Within PET-OMat-S (machine-learned potential), BaZnO2 in P4/nmm is found to have a mean atomic volume of 15.8 Å3/atom. In the lab, BaZnO2 (P3121) shows a volume of 17.00 Å³/atom (diffraction).
Ge6Se5Te in C2/m, no. 12 (ε_[100] = +1.5%, uniaxial) was studied in GW (G0W0 from r2SCAN) (remark: doubtful: the gap is so narrow that the bands may be crossed or inverted), where its calculated direct band gap equals 0.083 eV.
Within PET-OMat-S (machine-learned potential), SrNbF6 in Fm-3m, no. 225 (ε_[110] = -1.2%, uniaxial) is found to have a mean atomic volume of 21.9 Å3/atom.
Within optB86b-vdW, Hf2Rh in I4/mmm, no. 139 (remark: doubtful: it includes the strain energy of another functional's geometry) is found to have a formation enthalpy of -0.63 eV atom⁻¹. In experiments on Hf2Rh (Fd-3m), the formation enthalpy is -201 kJ/mol (give or take 0.016).
Within DFT (LDA), Sn3Ge3S2Te4 in Pm (remark: doubtful: it includes the strain energy of another functional's geometry) is found to have a formation enthalpy of -0.26 eV atom⁻¹.
Within BLYP, scheelite-type calcium molybdate is found to have a calculated electronic band gap of 3.57 eV. Measurements on CaMoO4 (I41/a) find a band gap of 3.79 eV (tetragonal scheelite, powder, UV-vis diffuse reflectance).
Within DFT-PBEsol, Al2Ga2N2PAs in Amm2 (Amm2 order with 50% unlike pairs) is found to have a mean atomic volume of 15.5 Å3/atom.
Zr4Nb5 in P-3m1, no. 164 was studied in DFT-r2SCAN, where its mass density equals 7.615 g/cm3, its average nearest-neighbour interatomic distance equals 2.644 angstrom, its unit-cell parameter a equals 5.046 angstrom, its length of lattice vector c equals 8.203 angstrom and its ⟨dNN⟩ (Zr site, 8-fold coordination) equals 2.997 angstrom.
Within M06-SX, tin monotelluride in P2_1/m, no. 11 is found to have a calculated direct band gap of 1.074 eV. As measured, SnTe (rock salt, Fm-3m) has a band gap of 0.18 eV.
CoIrSb2O8 in P-1, no. 2 was studied in DFT-r2SCAN, where its DOS within ~0.4 eV of EF equals 0.428 states/eV per atom.
Al2Ga5N4As3 in Imm2 was studied in rev-vdW-DF2, where its formation enthalpy equals -0.33 eV atom⁻¹.
Within SevenNet-0 (machine-learned potential), MoCo7 in Pmmm, no. 47 is found to have a Voigt–Reuss–Hill shear modulus of 66.78 GPa, a Young's modulus E in the Hill approximation of 182.1 GPa, a Poisson's ratio (Voigt–Reuss–Hill average) of 0.364, a longitudinal wave velocity of the polycrystalline aggregate of 5.800 km s⁻¹, a polycrystalline shear wave velocity of 2.684 km s⁻¹ and a Debye temperature (elastic) of 400.1 K.